DFT results

- Sc2Fe (P-1, #2): r2SCAN+DMFT at 600 K with a fixed double counting, paramagnetic DMFT gap in the paramagnetic phase 0.0 eV, mass enhancement m*/m from DFT+DMFT 1.30, Sommerfeld parameter γ per f.u. in dynamical mean-field theory (DMFT) 8.4 mJ/(mol K²), maximum root-mean-square z component of the instantaneous local moment in DMFT 1.84 μ_B, max. long-lived local moment mz (DMFT, PM phase) 0.40 μ_B
- Y4CoTe (R3m), double counting: fixed, bands: r2scan, kelvin: 600: r2SCAN+DMFT at 600 K with a fixed double counting, paramagnetic DMFT gap in the paramagnetic phase 0.0 eV, mass enhancement m*/m from DFT+DMFT 1.05, max. long-lived local moment mz (DMFT, PM phase) 0.10 μ_B, maximum root-mean-square z component of the instantaneous local moment in DMFT 1.41 μ_B
- ZrTi3C2 (R-3m), double counting: fixed, bands: pbesol, kelvin: 600: PBEsol+DMFT at 600 K with a fixed double counting, paramagnetic DMFT gap in the paramagnetic phase 0.0 eV, mass enhancement m*/m from DFT+DMFT 1.10, Sommerfeld parameter γ per f.u. in dynamical mean-field theory (DMFT) 7.1 mJ/(mol K²), max. long-lived local moment mz (DMFT, PM phase) 0.10 μ_B, maximum root-mean-square z component of the instantaneous local moment in DMFT 1.56 μ_B
- La2Ni4GeP3 (P4mm, #99): PBEsol+DMFT at 600 K with a fixed double counting, paramagnetic DMFT gap in the paramagnetic phase 0.0 eV, mass enhancement m*/m from DFT+DMFT 1.20, Sommerfeld parameter γ per f.u. in dynamical mean-field theory (DMFT) 11.6 mJ/(mol K²), instantaneous local moment from dynamical mean-field theory 0.991 μ_B, DMFT persistent local moment 0.05 μ_B
- FeB4 (Pnnm): r2SCAN+DMFT at 600 K with a fixed double counting, paramagnetic DMFT gap in the paramagnetic phase 0.0 eV, mass enhancement m*/m from DFT+DMFT 1.17, instantaneous local moment from dynamical mean-field theory 1.571 μ_B, DMFT persistent local moment 0.12 μ_B [measured: band gap 0 eV (a metal, no gap)]
- MnFe7 (I4/mmm, #139): PBEsol+DMFT at 600 K with a fixed double counting, paramagnetic DMFT gap in the paramagnetic phase 0.0 eV, maximum root-mean-square z component of the instantaneous local moment in DMFT 3.37 μ_B, max. long-lived local moment mz (DMFT, PM phase) 3.06 μ_B
- VCoSi (Pnma, #62): PBEsol+DMFT at 600 K with a fixed double counting, paramagnetic DMFT gap in the paramagnetic phase 0.0 eV, mass enhancement m*/m from DFT+DMFT 1.39, Sommerfeld parameter γ per f.u. in dynamical mean-field theory (DMFT) 3.8 mJ/(mol K²), maximum root-mean-square z component of the instantaneous local moment in DMFT 1.91 μ_B, max. long-lived local moment mz (DMFT, PM phase) 0.28 μ_B
- MnCuAl2 (I4/mmm, #139), double counting: fixed, bands: pbesol, kelvin: 600: PBEsol+DMFT at 600 K with a fixed double counting, paramagnetic DMFT gap in the paramagnetic phase 0.0 eV, max. long-lived local moment mz (DMFT, PM phase) 2.14 μ_B, maximum root-mean-square z component of the instantaneous local moment in DMFT 2.66 μ_B
- Mg2RuO4 (P4122), u: 6.0, double counting: following, bands: r2scan, kelvin: 600: r2SCAN+DMFT at 600 K with U = 6 eV, paramagnetic DMFT gap in the paramagnetic phase 0.0 eV, max. long-lived local moment mz (DMFT, PM phase) 1.59 μ_B, maximum root-mean-square z component of the instantaneous local moment in DMFT 2.02 μ_B
- C14 ScFe2 (P63/mmc): r2SCAN+DMFT at 600 K with a fixed double counting, paramagnetic DMFT gap in the paramagnetic phase 0.0 eV, maximum root-mean-square z component of the instantaneous local moment in DMFT 2.00 μ_B, DMFT persistent local moment 0.92 μ_B
- Ti6SiN4 (P63/mmc), double counting: following, bands: pbesol, kelvin: 600: PBEsol+DMFT at 600 K, paramagnetic DMFT gap in the paramagnetic phase 0.0 eV, mass enhancement m*/m from DFT+DMFT 1.20, Sommerfeld parameter γ per f.u. in dynamical mean-field theory (DMFT) 19.4 mJ/(mol K²), DMFT persistent local moment 0.21 μ_B, instantaneous local moment from dynamical mean-field theory 1.55 μ_B
- TaMn2B4 (Immm, #71), u: 5.8, j: 0.64, double counting: fixed, bands: pbesol, kelvin: 510: PBEsol+DMFT at 510 K with U = 5.8 eV, J = 0.64 eV and a fixed double counting, paramagnetic DMFT gap in the paramagnetic phase 0.0 eV, mass enhancement m*/m from DFT+DMFT 3.37, Sommerfeld parameter γ per f.u. in dynamical mean-field theory (DMFT) 83.3 mJ/(mol K²), max. long-lived local moment mz (DMFT, PM phase) 1.31 μ_B, maximum root-mean-square z component of the instantaneous local moment in DMFT 2.23 μ_B
- monoclinic iron monogermanide, double counting: fixed, kelvin: 600: r2SCAN+DMFT at 600 K with a fixed double counting, paramagnetic DMFT gap in the paramagnetic phase 0.0 eV, max. long-lived local moment mz (DMFT, PM phase) 1.27 μ_B, maximum root-mean-square z component of the instantaneous local moment in DMFT 2.09 μ_B [measured: FeGe (hexagonal kagome (CoSn type), P6/mmm): band gap 0 eV (metallic, no gap)]
- Pr2Mn3CoGe4 (P-4m2, #115), double counting: fixed, bands: pbesol, kelvin: 600: PBEsol+DMFT at 600 K with a fixed double counting, paramagnetic (remark: 4f levels left out; 4f moments left out) DMFT gap in the paramagnetic phase 0.0 eV, max. long-lived local moment mz (DMFT, PM phase) 2.54 μ_B, maximum root-mean-square z component of the instantaneous local moment in DMFT 2.985 μ_B
- Ta2MnFe3 (P6_3/mmc, #194): PBEsol+DMFT at 600 K with a fixed double counting, paramagnetic DMFT gap in the paramagnetic phase 0.0 eV, mass enhancement m*/m from DFT+DMFT 1.77, Sommerfeld parameter γ per f.u. in dynamical mean-field theory (DMFT) 47.5 mJ/(mol K²), maximum root-mean-square z component of the instantaneous local moment in DMFT 2.23 μ_B, max. long-lived local moment mz (DMFT, PM phase) 0.78 μ_B
- MnIn3 (P42/mnm), double counting: fixed, kelvin: 600: r2SCAN+DMFT at 600 K with a fixed double counting, paramagnetic DMFT gap in the paramagnetic phase 0.0 eV